[DFT-PBE] alpha-quartz SiO2 (P3221), +3% uniaxial strain along [1-100]: volume = 13.7 Å³ per atom [observed: unstrained SiO2 (P3221): volume 12.55 Å³/atom (diffraction)]
[PET-OMat-S (machine-learned potential)] ordered PbS0.4Se0.4Te0.2 (No. 166): shear modulus (Hill average) = 23.47 GPa, Young's modulus (Hill average) = 60.07 GPa, elastic constant C11 = 75.04 GPa, elastic constant C12 = 26.36 GPa, elastic constant C13 = 35.73 GPa, elastic constant C33 = 63.79 GPa